Crystal	Space group	System	Functional	Magnetic moment per atom [μ_B/atom]	measured
manganese nitride (Mn2N)	Pnnm	-	DFT-r2SCAN	1.58	-
FeCoPt6	Fm-3m	1 + 1 superlattice	MVS	1.09	-
intermetallic CoNi	P4/nmm	4/4 SL	LDA (VWN)	1.08	Co0.5Ni0.5 (alloy, fcc, Fm-3m): saturation moment per atom = 1.173 μB (298 K)
vanadium telluride (VTe2)	P-3m1	-	DFT (LDA)	0.00	-
intermetallic Hf8VMo	P2/m	1/1 SL	DFT-HSE06	0.23	-
chromium titanium telluride (Cr2TiTe4)	C2/m	-	DFT-r2SCAN	1.14	-
USbSe	P4/nmm	-	DFT (LDA)	0.84	saturation moment per atom = 0.56 μB (5 K, spontaneous moment from easy-axis magnetisation)
intermetallic Pt2Pd2Fe3Co3	Pmn21	2/2 SL	DFT-HSE06	1.68	-